First-principles data

Calculations on I substituting for Te (ITe) (next to 3 Sc and 3 Sn) in SnScSbTe4 (space group R3m) (on 1 of 16 sublattice sites) with rev-vdW-DF2 yield a lattice constant a of 4.268 Å, a length of lattice vector c of 42.16 Å, an avg. dopant–NN distance (6 neighbors) of 3.268 Å and an atomic volume change ΔΩ/Ω_0 of 0.758 %.
Calculations on Sb substituting for Ge (3-fold site) in Ge2SiC3 (space group Cm) (1 in 12) with DFT (r2SCAN) yield a lattice constant a of 10.50 Å, a lattice constant b of 3.197 Å, a length of lattice vector c of 4.693 Å, an avg. dopant–NN distance (3 neighbors) of 2.213 Å and an atomic volume change ΔΩ/Ω_0 of 1.878 %.
With DFT-PBE, we obtain for Al substituting for Ni (AlNi) in NiPtSi2 (space group Pmn21) (on 1 of 8 sublattice sites) a lattice constant a of 3.553 Å, a lattice constant b of 5.397 Å, a length of lattice vector c of 5.903 Å, an avg. dopant–NN distance (10 neighbors) of 2.684 Å and an atomic volume change ΔΩ/Ω_0 of 1.903 %.
Calculations on Cu substituting for Mn (CuMn) (next to 2 N) in Ga2Mn6CN (space group P4/mmm) (16.7% Cu doping) with DFT-PBE yield a lattice constant a of 3.847 Å, a length of lattice vector c of 7.582 Å, an avg. dopant–NN distance (2 neighbors) of 1.944 Å and an atomic volume change ΔΩ/Ω_0 of 2.989 %.
With DFT-PBEsol, we obtain for Cl substituting for O in a sheet of YOI (1 in 8) a lattice constant a of 3.954 Å, a thickness excluding van der Waals radii of 6.030 Å, an avg. dopant–NN distance (4 neighbors) of 2.519 Å and a relative change in area per atom of 3.171 %.
With DFT (r2SCAN), we obtain for YNbO4 (space group P2/c) a lattice constant a of 5.108 Å, a lattice constant b of 5.432 Å and a length of lattice vector c of 5.312 Å.
Calculations on S substituting for As (SAs) (site 1 of 3) in B3As2Sb (space group Cm) (on 1 of 12 sublattice sites) with DFT-PBE yield a lattice constant a of 6.159 Å, a lattice constant b of 10.50 Å, a length of lattice vector c of 6.060 Å, an avg. dopant–NN distance (4 neighbors) of 2.204 Å and an atomic volume change ΔΩ/Ω_0 of 0.199 %.
Calculations on Mn substituting for Sc (MnSc) in Sc4BaSi3 (space group P4/mmm) (12.5% Mn doping) with DFT-PBE yield a lattice constant a of 4.562 Å, a length of lattice vector c of 8.935 Å, an avg. dopant–NN distance (9 neighbors) of 2.975 Å and an atomic volume change ΔΩ/Ω_0 of -2.503 %.
Calculations on Zr substituting for Ta in TaSi2 (space group P3112) (1 in 9) with DFT-PBEsol yield a lattice constant a of 4.783 Å, a length of lattice vector c of 6.592 Å, an avg. dopant–NN distance (10 neighbors) of 2.728 Å and an atomic volume change ΔΩ/Ω_0 of 1.291 %.
With DFT-PBEsol, we obtain for Ru3IrO8 (space group C2/m) a lattice constant a of 8.933 Å, a lattice constant b of 6.228 Å and a length of lattice vector c of 4.465 Å.
With DFT-PBEsol, we obtain for Ta2NbN3 (space group P-62m) a lattice constant a of 5.189 Å and a length of lattice vector c of 5.790 Å.
Calculations on O substituting for N in ReNCl4 (space group I4) (1 in 4) with r2SCAN+rVV10 yield a lattice constant a of 8.235 Å, a length of lattice vector c of 3.987 Å, a mean separation between the doped site and its nearest neighbour (NN) of 1.707 Å and an atomic volume change ΔΩ/Ω_0 of 0.499 %.
With DFT-PBEsol, we obtain for Pt substituting for Cr in CrFeO3 (space group R-3) (1 in 8) a lattice constant a of 4.982 Å, a length of lattice vector c of 13.61 Å, an avg. dopant–NN distance (6 neighbors) of 2.021 Å and an atomic volume change ΔΩ/Ω_0 of 1.644 %.
Calculations on GaAlAsSb (space group Pmm2) with DFT (r2SCAN) yield a lattice constant a of 4.182 Å, a lattice constant b of 4.184 Å and a length of lattice vector c of 5.920 Å.
In the lab, Al (Fm-3m) shows a = 4.04 Å. Calculations on aluminum with DFT (r2SCAN) yield a lattice constant a of 3.994 Å.
Calculations on P substituting for Ge (PGe) in ordered Ca2Si0.5Ge0.5 (space group P4/mmm) (on 1 of 4 sublattice sites) with DFT-PBEsol yield a lattice constant a of 4.997 Å, a length of lattice vector c of 7.069 Å, an avg. dopant–NN distance (8 neighbors) of 3.071 Å and an atomic volume change ΔΩ/Ω_0 of -1.894 %.
With DFT-PBE, we obtain for Al2RhCo (space group P4/mmm) a lattice constant a of 2.941 Å, a length of lattice vector c of 5.829 Å, a density of 7.108 g/cm3, a mean nearest-neighbor separation of 2.518 Å and a shortest nearest-neighbor distance of 2.496 Å.
Calculations on Bi substituting for S in a sheet of ZrS2 (1 in 24) with DFT-PBEsol yield a lattice constant a of 3.627 Å, a thickness excluding van der Waals radii of 3.557 Å, an avg. dopant–NN distance (3 neighbors) of 3.097 Å and a relative change in area per atom of -0.297 %.
With DFT-PBEsol, we obtain for B substituting for C (next to 4 Si) in Si2C3 (space group R-3m) (5.56% B) a lattice constant a of 3.006 Å, a length of lattice vector c of 36.99 Å, an avg. dopant–NN distance (4 neighbors) of 1.886 Å and an atomic volume change ΔΩ/Ω_0 of 1.233 %.
Experimentally, ZnTiO3 (R3c) has a = 5.095, c = 13.718 Å (powder X-ray diffraction). Calculations on LiNbO3-type ZnTiO3 (space group R3c) with DFT-PBEsol yield a lattice constant a of 5.079 Å and a length of lattice vector c of 13.73 Å.
Calculations on RuNi (space group P4/mmm) with DFT (r2SCAN) yield a lattice constant a of 2.570 Å, a length of lattice vector c of 3.656 Å, a density of 10.98 g/cm3, a mean nearest-neighbor separation of 2.570 Å and a shortest nearest-neighbor distance of 2.570 Å.
With DFT-PBE, we obtain for Ge substituting for Ga (GeGa) in Ga2Al2SiO8 (space group C2/m) (on 1 of 4 sublattice sites) a lattice constant a of 12.25 Å, a lattice constant b of 2.920 Å, a length of lattice vector c of 9.347 Å, an avg. dopant–NN distance (4 neighbors) of 1.905 Å and an atomic volume change ΔΩ/Ω_0 of 1.488 %.
In experiments on PdSi (Pnma), a = 5.617, b = 3.391, c = 6.153 Å (diffraction, on the paper's own axes) and the density is 7.69 g/cm³. Calculations on MnP-type PdSi (space group Pnma) with DFT-PBE yield a lattice constant a of 5.622 Å, a lattice constant b of 3.460 Å, a length of lattice vector c of 6.198 Å, a density of 7.410 g/cm3, a mean nearest-neighbor separation of 2.458 Å and a shortest nearest-neighbor distance of 2.458 Å.
With DFT-PBEsol, we obtain for Zn substituting for Ga (ZnGa) in gallium phosphide (space group I-4m2) (doped with 6.25% zinc and biaxially strained by +1.5% in the (001) plane) a lattice constant a of 3.901 Å, a length of lattice vector c of 5.345 Å, an avg. dopant–NN distance (4 neighbors) of 2.348 Å and an atomic volume change ΔΩ/Ω_0 of -0.306 %.
Calculations on C substituting for N (CN) in Al2NP (space group P3m1) (on 1 of 9 sublattice sites) with DFT-PBE yield a lattice constant a of 3.458 Å, a length of lattice vector c of 5.882 Å, an avg. dopant–NN distance (4 neighbors) of 2.013 Å and an atomic volume change ΔΩ/Ω_0 of -0.132 %.
Calculations on Fe substituting for W in NbWSe4 (space group P-6m2) (1 in 4) with rVV10 yield a lattice constant a of 3.435 Å, a length of lattice vector c of 12.90 Å, an avg. dopant–NN distance (6 neighbors) of 2.514 Å and an atomic volume change ΔΩ/Ω_0 of -0.722 %.
With PBE+D3(BJ), we obtain for Ti substituting for Zr in ZrMoS4 (space group P-6m2) (1 in 4) a lattice constant a of 3.307 Å, a length of lattice vector c of 11.99 Å, an avg. dopant–NN distance (6 neighbors) of 2.427 Å and an atomic volume change ΔΩ/Ω_0 of -1.998 %.
With DFT-PBEsol, we obtain for Cu substituting for Co (CuCo) in Al2PtCo (space group P4/mmm) (on 1 of 8 sublattice sites) a lattice constant a of 2.972 Å, a length of lattice vector c of 5.846 Å, an avg. dopant–NN distance (8 neighbors) of 2.517 Å and an atomic volume change ΔΩ/Ω_0 of 0.558 %.
Calculations on GeTiO4 (space group Cmmm) with DFT-PBE yield a lattice constant a of 6.479 Å, a lattice constant b of 6.506 Å and a length of lattice vector c of 2.918 Å.
With rVV10, we obtain for Sb substituting for Sn in SnPbSeTe (space group R3m) (1 in 7) a lattice constant a of 4.485 Å, a length of lattice vector c of 22.33 Å, an avg. dopant–NN distance (6 neighbors) of 3.093 Å and an atomic volume change ΔΩ/Ω_0 of -0.778 %.
With DFT-PBEsol, we obtain for Cd4S2SeTe (space group P3m1) a lattice constant a of 4.266 Å and a length of lattice vector c of 14.02 Å.
With DFT (r2SCAN), we obtain for ordered Ge0.5Si0.5O2 (space group Cmmm) a lattice constant a of 6.047 Å, a lattice constant b of 6.112 Å and a length of lattice vector c of 2.776 Å.